DFT results

Within DFT-r2SCAN, In3AlSb3As [Cm] (-1.5% uniaxial strain along [100], other dimensions held) (remark: without LO-TO splitting) is found to have a maximum zone-center phonon frequency (no LO-TO splitting) of 329 1/cm.

Within DFT-PBEsol, PbVAsO6 [P312] (remark: without LO-TO splitting) is found to have a maximum zone-center phonon frequency (no LO-TO splitting) of 703 1/cm.

Within vdW-DF-C09, CdZn2STe2 [I-4m2] (uniaxial strain ∥ [001]: +3%) (remark: without LO-TO splitting) is found to have a maximum zone-center phonon frequency (no LO-TO splitting) of 275 1/cm.

Within MACE-MPA-0+D3(BJ) (machine-learned potential), Zr2TiS3H3I3 [Cm] (remark: without LO-TO splitting) is found to have a maximum zone-center phonon frequency (no LO-TO splitting) of 1067 1/cm.

Within DFT-PBEsol, NiPtAl2 [P4/mmm] (uniaxial strain ∥ [001]: -0.8%) (remark: without LO-TO splitting) is found to have a maximum zone-center phonon frequency (no LO-TO splitting) of 344 1/cm.

Te3SeO8 [C2] was studied in DFT-HSE06 (remark: without LO-TO splitting), where its maximum zone-center phonon frequency (no LO-TO splitting) equals 856 1/cm.

Within SevenNet-l3i5 (machine-learned potential), K2TlAsI6 [R3] (remark: without LO-TO splitting) is found to have a maximum zone-center phonon frequency (no LO-TO splitting) of 126 1/cm.

Within MACE-MPA-0 (machine-learned potential), InAl2P2As [I-4m2] (remark: without LO-TO splitting) is found to have a maximum zone-center phonon frequency (no LO-TO splitting) of 407 1/cm.

CoCuPd8 [Cmmm] (pressurized to 9 GPa) was studied in DFT-PBEsol (remark: without LO-TO splitting), where its maximum zone-center phonon frequency (no LO-TO splitting) equals 261 1/cm.

Within HSE06+D3(BJ), H2SeCl [P1] (pressurized to 2 GPa) (remark: without LO-TO splitting) is found to have a maximum zone-center phonon frequency (no LO-TO splitting) of 2458 1/cm.

NaLiS [P42/mmc] was studied in PET-MAD-S 1.6 (machine-learned potential) (remark: without LO-TO splitting), where its maximum zone-center phonon frequency (no LO-TO splitting) equals 363 1/cm.

MgTiCuPt [F-43m] was studied in MACE-MPA-0 (machine-learned potential) (remark: without LO-TO splitting), where its maximum zone-center phonon frequency (no LO-TO splitting) equals 289 1/cm.

Within PET-OMat-S (machine-learned potential), Pb3S2Se [C2/c] (remark: without LO-TO splitting) is found to have a maximum zone-center phonon frequency (no LO-TO splitting) of 200 1/cm.

Within HSEsol+SOC, Zn6S3Se2Te [P3m1] (remark: without LO-TO splitting) is found to have a maximum zone-center phonon frequency (no LO-TO splitting) of 339 1/cm.

Within DFT-r2SCAN, rutile-type ZrO2 [P42/mnm] (at 8 GPa) (remark: without LO-TO splitting) is found to have a maximum zone-center phonon frequency (no LO-TO splitting) of 820 1/cm. In the lab, ZrO2 (monoclinic, P21/c) at ambient pressure shows a highest zone-centre phonon of 753 cm⁻¹ (powder, Raman spectroscopy).

Ag4Zn2Ge [Cmmm] was studied in DFT-PBEsol (remark: without LO-TO splitting), where its maximum zone-center phonon frequency (no LO-TO splitting) equals 208 1/cm.

Within PET-OMat-S (machine-learned potential), HfNi3 [Pm-3m] (on the lattice of HfIr3) (remark: without LO-TO splitting) is found to have a maximum zone-center phonon frequency (no LO-TO splitting) of 140 1/cm.

Within PET-OMat-S (machine-learned potential), ordered Sn0.4Si0.4Ge0.2 [R3m] (uniaxial strain ∥ [0001]: -0.8%) (remark: without LO-TO splitting) is found to have a maximum zone-center phonon frequency (no LO-TO splitting) of 380 1/cm.

Within DFT-PBEsol, Al7P5Sb2 [R3m] (remark: without LO-TO splitting) is found to have a maximum zone-center phonon frequency (no LO-TO splitting) of 440 1/cm.

Within DFT-PBEsol, Nb3Sb [Pm-3n] (remark: without LO-TO splitting) is found to have a maximum zone-center phonon frequency (no LO-TO splitting) of 249 1/cm. Experiment gives it a highest zone-centre phonon of 264.6 cm⁻¹ (single crystal, 33 K, Raman scattering).

Within PBEsol0+SOC, cooperite (PtS) (uniaxial strain ∥ [100]: -1.5%) (remark: without LO-TO splitting) is found to have a maximum zone-center phonon frequency (no LO-TO splitting) of 496 1/cm.

AlZn3 [R-3m] was studied in DFT-PBEsol (remark: doubtful: the cells may differ in a second way, such as a distortion that only some of them made, so their differences needn't come from the stated change; without LO-TO splitting), where its maximum zone-center phonon frequency (no LO-TO splitting) equals 260 1/cm.

Cs5AuO2Se [P4/mmm] was studied in DFT (LDA) (remark: without LO-TO splitting), where its maximum zone-center phonon frequency (no LO-TO splitting) equals 609 1/cm.

BaTa2O6 [P-31m] was studied in PET-OMAD-S (machine-learned potential) (remark: without LO-TO splitting), where its maximum zone-center phonon frequency (no LO-TO splitting) equals 742 1/cm.